hcp Cd (P63/mmc), -3% biaxial strain in the (0001) plane by PET-OMAD-S (machine-learned potential) -> average volume per atom 20.6 A^3/atom; vs lab value: unstrained Cd (P63/mmc): volume = 21.59 Å³/atom (diffraction)
Li2PdGa (F-43m) by optB88-vdW -> average volume per atom 14.4 A^3/atom
NiLi2H4 (I4/mmm) by r2SCAN -> average volume per atom 8.4 A^3/atom
ZnCdS2 (P3m1), under uniaxial strain of +2% in the [0001] direction by PBEsol -> average volume per atom 22.0 A^3/atom
In3Pd5 (Pbam), biaxially strained by +0.5% in the (010) plane by PBE -> average volume per atom 17.4 A^3/atom; vs lab value: unstrained In3Pd5 (Pbam): volume = 16.35 Å³/atom (diffraction)
trigonal Te by PBE -> average volume per atom 35.1 A^3/atom; vs lab value: volume = 34.00 Å³/atom (diffraction)
Cu3Ir (R-3m) by SevenNet-0 (machine-learned potential) -> average volume per atom 13.0 A^3/atom
TiSi (Cmmm), -1.6% uniaxial strain along [001] by PBE -> average volume per atom 14.6 A^3/atom
Pt2In3Ga (P-4m2) by PBE -> average volume per atom 21.5 A^3/atom
SmCe (P4/mmm) by PBEsol -> average volume per atom 27.1 A^3/atom
B2 RuTa (Pm-3m) by LDA -> average volume per atom 15.2 A^3/atom; vs lab value: volume = 16.19 Å³/atom (diffraction)
Pb5S4Se (I4/mmm), at 3 GPa by r2SCAN -> average volume per atom 25.8 A^3/atom
Cd2SeTe (P3m1) by PET-MAD-S 1.6 (machine-learned potential) -> average volume per atom 32.0 A^3/atom
GaP (R-3m), biaxially strained by +3.6% in the (0001) plane by r2SCAN -> average volume per atom 21.6 A^3/atom; vs lab value: unstrained GaP (F-43m): volume = 20.24 Å³/atom (diffraction)
MoWTi2C4 (C2/m) by PET-MAD-S 1.6 (machine-learned potential) -> average volume per atom 10.2 A^3/atom
cubic Ag2O by LDA -> average volume per atom 16.6 A^3/atom; vs lab value: volume = 17.98 Å³/atom (diffraction)
CaBGeC (P4/nmm) by MACE-MPA-0 (machine-learned potential) -> average volume per atom 15.0 A^3/atom
In8PAs7 (I-42m), biaxially strained by +1.5% in the (110) plane by MACE-MPA-0 (machine-learned potential) -> average volume per atom 29.8 A^3/atom
MnP-type WP (Pnma) by PBE -> average volume per atom 14.7 A^3/atom; vs lab value: volume = 14.39 Å³/atom (diffraction)
rock salt ZrC by LDA -> average volume per atom 12.4 A^3/atom; vs lab value: volume = 12.98 Å³/atom (298 K, diffraction)
NbSbBr (P3m1), biaxially strained by +1% in the (0001) plane by vdW-DF-cx -> average volume per atom 24.1 A^3/atom
AlIn2As3 (P3m1), under uniaxial strain of -3.6% in the [11-20] direction by PBE -> average volume per atom 27.2 A^3/atom
NiRu2Si6 (Immm) by optB88-vdW -> average volume per atom 14.5 A^3/atom
Hg2Cd2S3Se (P3m1), -0.5% biaxial strain in the (11-20) plane by Stillinger-Weber (force field) -> average volume per atom 25.5 A^3/atom
Zn3GeO4 (R3m) by LDA -> average volume per atom 11.9 A^3/atom
AgNi (R-3m) by EAM (force field) -> average volume per atom 14.6 A^3/atom
GaInPSb (Pm), under uniaxial strain of -0.75% in the [100] direction by PET-OMAD-S (machine-learned potential) -> average volume per atom 26.7 A^3/atom
HfTi2ZrO8 (Pmmm) by SevenNet-l3i5 (machine-learned potential) -> average volume per atom 11.9 A^3/atom
PdBa4O6 (R-3c) by PBE -> average volume per atom 17.8 A^3/atom
cristobalite-like BPO4 by PBEsol -> average volume per atom 10.7 A^3/atom; vs lab value: volume = 10.38 Å³/atom (diffraction)
ZnGeN2 (R3m) by r2SCAN+rVV10 -> average volume per atom 11.6 A^3/atom; vs lab value: ZnGeN2 (Pna21): volume = 11.40 Å³/atom (diffraction)
cassiterite (SnO2) by CHGNet 0.3.0 (machine-learned potential) -> average volume per atom 12.6 A^3/atom; vs lab value: volume = 11.91 Å³/atom (diffraction)